rhombohedral C2Nb2Ti (R-3m, no. 166) | GGA-PBEsol | (ρλ)_ab 25.10 10⁻¹⁶ Ω m² | ρλ figure of merit for c-axis transport 25.46 10⁻¹⁶ Ω m² | Poisson's ratio (Hill) 0.264 | longitudinal wave speed cL in a polycrystal 7.729 km/s | aggregate shear-wave velocity VS 4.375 km/s | ΘD (elastic) 628.4 K
MoSi2-type Ti2Pd (I4/mmm) | EAM (force field) | V/N 17 Å3/atom; vs measured: volume = 16.00 Å³/atom (diffraction)
zinc-blende cadmium telluride, uniaxial [110] strain of +3% | r²SCAN (remark: without LO-TO splitting) | highest Γ-point phonon frequency 136 cm⁻¹; vs measured: unstrained CdTe (F-43m): highest zone-centre phonon = 141 cm⁻¹ (Raman scattering)
rhombohedral Cd3MgS3Se (R3m, no. 160) | r²SCAN | formation energy from the elements -1.0 eV per atom
Ca2RhPt3 (R-3m) | HSE06 | N(E) within ~0.2 eV of EF 0.312 states/eV per atom | G_Hill 71.39 GPa | VRH Young's modulus 183.7 GPa | elastic tensor component C11 250.6 GPa | elastic tensor component C12 101.0 GPa | elastic tensor component C13 84.15 GPa
CdB2SiO6 (R-3) | GAM (remark: doubtful: it includes the strain energy of another functional's geometry) | formation energy from the elements -1.9 eV per atom
trigonal Al3CuRh2 (P-3m1, no. 164) | PET-OMat-S (machine-learned potential) | formation energy from the elements -0.8 eV per atom
trigonal C6HfNbTa4 (P3m1, no. 156) | HSE12s | calculated E_gap 0.0 eV
NaInH4 (Cmcm) | r²SCAN (remark: without LO-TO splitting) | highest Γ-point phonon frequency 1730 cm⁻¹
LiNaMoSe4 (I-4) | r2SCAN+D3(BJ) (remark: doubtful: it relaxed to a cell whose proportions differ from the given one's by over 8%) | mh* (harmonic average over directions) 1.732 m₀
orthorhombic Al2AsGa3Sb4 (Imm2, no. 44), uniaxial [010] strain of -1.5% | GGA-PBEsol | strain energy per atom 1.667 meV atom⁻¹ | stress along the uniaxial loading direction (positive for tension) -1.304 GPa
trigonal S3SeVW (P3m1, no. 156), biaxially strained by +1% in the (0001) plane | HSE06+D3(BJ) | V/N 17 Å3/atom
rhombohedral zinc selenide (ZnSe) (R3m, no. 160), biaxially strained by -2% in the (0001) plane | r²SCAN (remark: without LO-TO splitting) | highest Γ-point phonon frequency 243 cm⁻¹; vs measured: unstrained ZnSe (zinc blende, F-43m): highest zone-centre phonon = 205 cm⁻¹ (powder, 300 K, Raman scattering)
trigonal PtS2Se2Ti (P3m1, no. 156) | r2SCAN+D3(BJ) | cell length a 3.556 Å | c 11.29 Å | mass per unit volume 6.246 g/cm^3 | average distance from each atom to its closest neighbor 2.449 Å | shortest center-to-vertex distance in the Se coordination polyhedron 2.471 Å | maximum first-shell Se–neighbour separation r_max 2.578 Å
tetragonal AlPd2SbZr2 (I-42d, no. 122) | r²SCAN | V/N 21 Å3/atom
germanium-III, biaxially strained by +3% in the (001) plane | Tersoff (force field) | strain energy per atom 12.73 meV atom⁻¹ | average in-plane stress (tensile positive) 3.069 GPa
trigonal Pb3S4Se2Sn3 (P3m1, no. 156), uniaxial [0001] strain of +2% | r²SCAN (remark: without LO-TO splitting) | highest Γ-point phonon frequency 235 cm⁻¹
tetragonal CdMg5O6 (P4/mmm, no. 123) | revTPSS (remark: doubtful: it includes the strain energy of another functional's geometry) | formation energy from the elements -2.4 eV per atom
NaBiTe2 (R-3m) | PBE0 | calculated E_gap 2.1 eV
tetragonal PdTa2 (P4/nmm, no. 129) | r²SCAN | cell length a 3.294 Å | c 9.350 Å | mass per unit volume 15.33 g/cm^3 | average distance from each atom to its closest neighbor 2.747 Å | smallest separation between any palladium atom and another atom 2.711 Å
monoclinic AlCu3O6Sc2 (C2/m, no. 12) | GGA-PBEsol (remark: doubtful) | conduction-band effective mass 0.98 m₀
triclinic CuNb2OS5 (P1, no. 1) | HSE12s | N(E) within ~0.2 eV of EF 0.196 states/eV per atom
monoclinic CdInN4PZn (Pc, no. 7) | HISS | calculated E_gap 2.8 eV
monoclinic Nb3S10V (Pm, no. 6) | r2SCAN+D3(BJ) | mean V NN distance 2.045 Å | mean Nb NN distance 2.157 Å
CuAgZnIn (F-43m) | PET-OMAD-S (machine-learned potential) | elastic tensor component C11 87.10 GPa | elastic tensor component C12 99.57 GPa | elastic tensor component C44 15.27 GPa
tetragonal AlH5Na2 (P4/mmm, no. 123) | SCAN | calculated E_gap 2.4 eV
RuTe2 (Pa-3) | HSE06 | calculated E_gap 0.7 eV; vs measured: band gap = 0.39 eV (single crystal, optical absorption)
TiAuZnGa (Pmmm) | HSE06 | K0 128 GPa
rhombohedral Al3As2In4P5 (R3m, no. 160) | r²SCAN | lowest zone-centre optic mode frequency (negative when imaginary) 32.28 cm⁻¹
trigonal Ge9Pb7 (P3m1, no. 156), same cell size and shape as Sn7Ge9 | GGA-PBEsol (remark: without LO-TO splitting) | highest Γ-point phonon frequency 264 cm⁻¹
LiNbO3 (P4mm) | HSE06 | calculated Eg (direct) 4.150 eV; vs measured: LiNbO3 (R3c): smallest direct gap = 3.8 eV (single crystal, optical absorption)
tetragonal AgY4Zn (P4/mmm, no. 123) | GGA-PBEsol (remark: without LO-TO splitting) | highest Γ-point phonon frequency 145 cm⁻¹